Calculations on a (110)-oriented surface of chalcopyrite AGSe (6.3 Å thick film) with r2SCAN yield a valence band maximum below the vacuum level of 5.98 eV.
Calculations on a sheet of BN (space group P-6m2) (2 layers) with LDA (remark: doubtful) yield a valence band maximum below the vacuum level of 6.13 eV.
With LDA, we obtain for a nanosheet of SnGeSSe (space group P2₁/m, #11) (2-layer) a valence band maximum below the vacuum level of 4.94 eV.
With r2SCAN+D3(BJ)-ATM, we obtain for the (11-20) surface of wurtzite InP (space group P63mc) (8.4 Å film) a valence band maximum below the vacuum level of 5.61 eV. As measured, InP (phase not stated) has an ionisation energy of 5.69 eV (photothreshold).
With HSE06@PBE, we obtain for a (001)-oriented surface of cotunnite-type lead(II) fluoride (3.8 Å thick film) a valence band maximum below the vacuum level of 7.64 eV.
With PBE+D3(BJ), we obtain for a (100)-oriented surface of Sr₂K₅As₃ (space group I4/mmm, #139) (10.8 Å thick film) a valence band maximum below the vacuum level of 1.77 eV.
Calculations on the (001) surface of rock-salt NaF (space group Fm-3m) (9.0 Å film) with HSE06@PBE yield a valence band maximum below the vacuum level of 8.65 eV.
With optB88-vdW, we obtain for a nanosheet of WAsBr (space group P6₃mc, #186) (layer number N = 1) (remark: doubtful) a valence band maximum below the vacuum level of 5.88 eV.
Calculations on a (010)-oriented surface of SiCO₄ (space group Cc, #9) (3.9 Å thick film) with PBE0@PBE yield a valence band maximum below the vacuum level of 10.00 eV.
Calculations on a (112̄0)-oriented surface of AlGa₄P₄As (space group R3m, #160) (3.9 Å thick film) with PBEsol yield a valence band maximum below the vacuum level of 5.58 eV.
Calculations on a (112̄0)-oriented surface of ZnK₄P₂ (space group R3̄m, #166) (14.2 Å thick film) with HSE06 yield a valence band maximum below the vacuum level of 3.05 eV.
With WC, we obtain for the (11-20) surface of HfSiC2 (space group P3m1) (8.4 Å film) a valence band maximum below the vacuum level of 3.86 eV.
Calculations on the (100) surface of NaNO2 (space group Imm2) (8.9 Å film) with HSE06@PBE yield a valence band maximum below the vacuum level of 6.72 eV.
With MS2, we obtain for a (010)-oriented surface of SnGeSb₂Te₅ (space group Cm, #8) (12.4 Å thick film) a valence band maximum below the vacuum level of 4.59 eV.
With r2SCAN, we obtain for a (100)-oriented surface of CdBa₂As₂ (space group Cmc2₁, #36) (9.1 Å thick film) a valence band maximum below the vacuum level of 3.43 eV.
Calculations on a sheet of rhombohedral BiI3 (space group R-3) (4 layers) with r2SCAN+rVV10 yield a valence band maximum below the vacuum level of 6.62 eV. In the lab, BiI3 (R-3) shows an ionisation energy of 6 eV (film, ultraviolet photoelectron spectroscopy).
Calculations on a (112̄0)-oriented surface of ordered In₀.₅Ga₀.₅As (space group P3m1, #156) (4.2 Å thick film) with PBE yield a valence band maximum below the vacuum level of 5.40 eV.
With r2SCAN, we obtain for a (110)-oriented surface of half-Heusler BiCoZr (11.0 Å thick film) a valence band maximum below the vacuum level of 4.04 eV.
With LDA, we obtain for a (112̄0)-oriented surface of α-lithium gallate (4.3 Å thick film) a valence band maximum below the vacuum level of 5.75 eV.
With PBEsol, we obtain for the (010) surface of beta-TaNO (space group P21/c) (7.5 Å film) a valence band maximum below the vacuum level of 3.22 eV.
Calculations on a (010)-oriented surface of LaBO₃ (lanthanum borate) (space group Pnma, #62) (10.2 Å thick film) with PBE+D3 yield a valence band maximum below the vacuum level of 6.18 eV.
Calculations on the (100) surface of PbSn4Se5 (space group I4/mmm) (8.5 Å film) with HSE03 yield a valence band maximum below the vacuum level of 4.71 eV.
Calculations on a (010)-oriented surface of AlAuS₃ (space group Cc, #9) (11.3 Å thick film) with PBEsol yield a valence band maximum below the vacuum level of 6.08 eV.
With PBE, we obtain for a nanosheet of Zr₂Hf₂S₄TeSe₃ a valence band maximum below the vacuum level of 5.52 eV.